Pd3Cd3As2 [Pm] (lattice parameters set to Pd3Cd3Sb2 values) was studied in DFT (PBE), where its electronic DOS g(EF) equals 0.501 states/eV per atom. Within DFT (PBEsol), CoAl [P213] ((111)-plane biaxial strain: +3.6%) is found to have a mean atomic volume of 12.2 Å³/atom. Zr6CP5 [C2/m] was studied in DFT (PBE), where its density of electronic states g(E) within roughly 0.4 eV on either side of the Fermi level equals 0.358 states/eV per atom. RuCS [Pmn21] ((100)-plane biaxial strain: -2.4%) was studied in PET-MAD-S 1.6 (machine-learned potential), where its E_strain equals 25.21 meV atom⁻¹ and its mean biaxial stress (tension positive) equals -15.08 GPa. Within DFT (PBEsol), SmPtGa3 [I-4m2] (remark: not the ground state) is found to have a mass density of 9.912 g/cm^3, an average nearest-neighbor distance ⟨dNN⟩ of 2.643 Å, a lattice constant a of 4.141 Å, a unit-cell parameter c of 10.84 Å and an average nearest-neighbor distance at the 16-coordinate Sm site of 3.295 Å. Within GFN1-xTB (tight binding), In2Ga2AlP5 [R3m] ((0001)-plane biaxial strain: -3.6%) is found to have a mean atomic volume of 22.4 Å³/atom. LuNbO4 [Cmmm] was studied in SevenNet-l3i5 (machine-learned potential), where its bulk modulus K equals 179 GPa. Within DFT (LDA), MgSnN2 [P3m1] (remark: doubtful; without LO-TO splitting) is found to have a highest optical phonon frequency at Γ of 675 cm^-1. Cr2PAs [P-6m2] (at 4.5 GPa) was studied in optB88-vdW, where its density of electronic states g(E) within roughly 0.2 eV on either side of the Fermi level equals 0.650 states/eV per atom, its spin polarization P close to the Fermi level equals 22.65 % and its maximum site-projected spin moment equals 2.076 μ_B. Sn3Si2Ge5 [R3m] was studied in DFT (PBE), where its heat of formation equals 0.09 eV atom⁻¹. Within DFT (PBE), rhombohedral Al4C3 ((0001) in-plane biaxial strain of +4.5%, no out-of-plane cell relaxation) is found to have a direction-averaged hole mass mh (harmonic mean) of 0.629 m_e, an E_strain of 56.39 meV atom⁻¹ and a mean biaxial stress (tension positive) of 15.51 GPa. Within PET-OMat-S (machine-learned potential), Na2NdBiSb [P4/nmm] is found to have a mean atomic volume of 30.5 Å³/atom. MnNi2O3 [Immm] was studied in PBE+U, where its mean atomic volume equals 10.0 Å³/atom. Within PET-OMat-S (machine-learned potential), CdAl7 [P4/mmm] is found to have a wavenumber of the lowest-lying optical phonon at the Brillouin zone centre (negative if imaginary) of 89.84 cm^-1. Within DFT (PBE), CdMn2ZnSe4 [Pm] is found to have a maximum site-projected spin moment of 4.096 μ_B. Within HSE06@PBE, AlB5N5P [Amm2] is found to have a computed energy band gap of 1.50 eV. Within PET-OMat-S (machine-learned potential), MnFeNi6 [P4/mmm] ((110)-plane biaxial strain: -1.5%) is found to have an E_strain of 5.797 meV atom⁻¹ and a mean biaxial stress (tension positive) of -5.586 GPa. Within optB88-vdW, AgCu2Al [R-3m] is found to have a wavenumber of the lowest-lying optical phonon at the Brillouin zone centre (negative if imaginary) of 42.61 cm^-1. SrPbAsBr [Pmm2] was studied in PBE+D3(BJ) (remark: without LO-TO splitting), where its highest optical phonon frequency at Γ equals 180 cm^-1. Hf3CN2 [C2/m] (C2/m chemical order, 50% hetero-pairs) was studied in DFT (r2SCAN), where its mean atomic volume equals 11.8 Å³/atom. Within PET-MAD-S 1.6 (machine-learned potential), Au2CuSn3 [C2/m] ((001)-plane biaxial strain: +1%) is found to have a mean atomic volume of 21.7 Å³/atom. Within PBE+D3, SiO2 [P6422] is found to have a computed Eg (direct) of 6.147 eV. In the lab, SiO2 (P42/mnm) shows an optical gap of 8.75 eV (single crystal, 290 K, optical absorption threshold). In3AlN4 [Pm] (-2.25% uniaxial strain parallel to [010]) was studied in DFT (PBE), where its lattice constant a equals 5.627 Å, its lattice parameter b equals 3.367 Å, its unit-cell parameter c equals 6.059 Å, its mass density equals 6.185 g/cm^3, its average nearest-neighbor distance ⟨dNN⟩ equals 2.032 Å and its distance from indium to the closest atom in its first coordination shell equals 2.126 Å. Within DFT (r2SCAN), LiAgIn2Se4 [I-4] (remark: doubtful: it includes the strain energy of another functional's geometry) is found to have a heat of formation of -0.79 eV atom⁻¹.